1. ordered Hf0.25Zr0.25Ti0.5O2 (C222): GGA-PBE d_max from Ti to its first coordination shell 1.995 Å
2. Ta2VC3 (I4/mmm), +1.5% biaxial strain in the (001) plane, other dimensions held: GGA-PBE D(E) averaged from about 0.2 eV below to about 0.2 eV above EF 0.429 states/eV per atom, ΔE vs. the undeformed cell 11.96 meV per atom, average in-plane stress (tensile positive) 11.43 GPa
3. wurtzite Si0.5Ge0.5 (P63mc), +0.8% biaxial strain in the (10-10) plane: GFN1-xTB (tight binding) (remark: without LO-TO splitting) highest phonon wavenumber at q = 0 (without LO–TO splitting) 329 cm^-1; vs lab value: Si0.5Ge0.5 (diamond-type random alloy, Fd-3m): highest zone-centre phonon 490 cm⁻¹ (film, 300 K, Raman scattering)
4. In3Ga2AlP6 (P3m1): GGA-PBEsol mass density 4.241 g/cm³, mean NN distance 2.417 Å, a-axis length 3.990 Å, cell length c 19.79 Å, average distance from the P site to its 4 nearest neighbors 2.455 Å
5. In2Ga2SSe3 (P3m1): PBE+D3(BJ) B0 29 GPa
6. Y2PtSnO6 (R-3), on the lattice of La2PtSnO6: LDA D(E) averaged from about 0.2 eV below to about 0.2 eV above EF 0.645 states/eV per atom
7. ordered Mg0.4Cd0.6Te (R3m), +2% uniaxial strain along [0001]: r²SCAN reciprocal of the direction-averaged inverse hole effective mass 0.320 m_0, ΔE vs. the undeformed cell 2.022 meV per atom, axial stress under uniaxial loading (tensile positive) 1.008 GPa
8. ordered Ga0.4Al0.6Sb0.2As0.8 (I-4m2): PET-OMat-S (machine-learned potential) (remark: without LO-TO splitting) highest phonon wavenumber at q = 0 (without LO–TO splitting) 366 cm^-1
9. TiCo2Hg (Fm-3m), on the lattice of TiCo2Sn: PET-OMat-S (machine-learned potential) B0 149 GPa
10. ordered In0.5Ga0.5P0.5As0.5 (P3m1): HSE06@PBE calculated electronic band gap 1.02 eV
11. MnPbO3 (R3m), on the lattice of MnSnO3: GGA-PBE largest atomic spin magnetic moment 2.690 μB
12. Co3Sn2S2 (R-3m), +1% biaxial strain in the (0001) plane, other dimensions held: HSE largest atomic spin magnetic moment 0.534 μB; vs lab value: unstrained Co3Sn2S2 (rhombohedral shandite-type kagome, R-3m): ordered moment 0.269 μB (for Co, 2 K, neutron powder diffraction)
13. Cs2RbI3 (I4/mmm), +3% uniaxial strain along [001], other dimensions held: MACE-MPA-0+D3(BJ) (machine-learned potential) (remark: without LO-TO splitting) highest phonon wavenumber at q = 0 (without LO–TO splitting) 80 cm^-1
14. Na2NiO2 (P-3m1): GGA-PBE net magnetic moment μ 0.25 μ_B/atom
15. MoReS4, freestanding sheet, +1.5% biaxial strain in its plane: LDA vacuum work function 4.69 eV
16. ordered Hf0.5Ti0.5O2 (Pmc21), +0.75% biaxial strain in the (100) plane: HSE calculated smallest valence-to-conduction band gap at the same k-point 4.670 eV